Computed values

1. chalcostibite copper antimony disulfide, -0.5% uniaxial strain along [001]: r2SCAN (remark: without LO-TO splitting) top zone-centre optical mode 341 cm-1; vs experiment: CuSbS2 (orthorhombic chalcostibite, Pnma): highest zone-centre phonon 332 cm⁻¹ (film, Raman spectroscopy)
2. Ga₂In₃P₃As₂ (Imm2): r²SCAN+rVV10 mean atomic volume 24.2 Å3/atom
3. GaHg₂NaS₄ (I4̄2m): LDA mean atomic volume 23.4 Å3/atom
4. NiCuTe (F-43m), at 5 GPa: TM mean atomic volume 15.4 Å3/atom
5. Pt₂HfSi₂ (I4/mmm): LDA computed band gap 0.00 eV
6. Ag₄Rb₂Fr₂TeSe₃ (Cm): PBEsol Hill-averaged shear modulus G_H 16.00 GPa, Young's modulus (Voigt–Reuss–Hill average) 40.80 GPa, highest phonon frequency at q = 0 for the cell used in the calculation 178.4 cm-1, ΔH_mix relative to FrRbAg₂Te₂ (P3̄m1) and FrRbAg₂Se₂ (P3̄m1) 6.346 meV per atom, Poisson's ratio from the Hill-averaged bulk and shear moduli 0.275, polycrystalline longitudinal sound velocity 2.887 km/s
7. B2 ZrRu (Pm3̄m): HSE06 (remark: without LO-TO splitting) top zone-centre optical mode 192 cm-1
8. TiMo₂Si₃ (Amm2), -0.75% uniaxial strain along [010]: r2SCAN (remark: without LO-TO splitting) top zone-centre optical mode 399 cm-1
9. Si₂Sb₂TeSe₅ (P1), at 1 GPa: HSE06+D3(BJ) computed band gap 0.78 eV
10. Ca4Cd (P-1): HISS computed band gap 0.00 eV
11. LiLaNBr (R3m): PBEsol CBM effective mass 0.41 m0
12. Mo₆Ta₂Ti (P3̄1m): r2SCAN unit-cell edge length a 7.731 Å, lattice parameter c 2.799 Å, volumetric mass density 11.29 g cm⁻³, average nearest-neighbor distance 2.720 Å
13. Pb₂CuAs₃ (Cc), -1.5% biaxial strain in the (010) plane: PET-MAD-S 1.6 (machine-learned potential) mean atomic volume 27.1 Å3/atom
14. LiO2Cl (Cmcm), at 1 GPa: LDA (remark: without LO-TO splitting) top zone-centre optical mode 825 cm-1
15. K3AlP2 (Ibam), +0.8% biaxial strain in the (001) plane: PBEsol (remark: doubtful) average electronic part of the relative permittivity 6.035, directionally averaged long-wavelength refractive index 2.457
16. HgCa₂F₆ (Immm): GLLB-SC computed direct band gap 5.966 eV
17. hexagonal diamond Si (P63/mmc): r2SCAN mean atomic volume 20.1 Å3/atom; vs experiment: Si (Fd-3m): volume 20.02 Å³/atom (298 K, diffraction)
18. IrHfLiSi (F4̄3m): DD-r²SCANH computed band gap 2.35 eV
19. Ti2InN (R3m): LDA (remark: doubtful: it includes the strain energy of another functional's geometry) energy difference ΔE with respect to the P63/mmc phase 25.41 meV per atom
20. MnPd2Pb (Fm-3m): LDA lowest Γ-point phonon frequency excluding acoustic modes (imaginary reported as negative) 101.3 cm-1
21. β-TaNO (P21/c), +0.8% biaxial strain in the (010) plane: PBEsol computed direct band gap 2.178 eV; vs experiment: unstrained TaNO (P21/c): smallest direct gap 2.67 eV (powder, optical)
22. Pd6In3Mg2Ga (Cmmm): PBEsol density of electronic states g(E) within roughly 0.4 eV on either side of the Fermi level 0.384 states/eV per atom
23. SnIn₃Ni₂ (Fmm2): PBEsol+DMFT computed band gap 0.00 eV
24. SnInHf (Cmcm): mBEEF density of electronic states g(E) within roughly 0.2 eV on either side of the Fermi level 0.472 states/eV per atom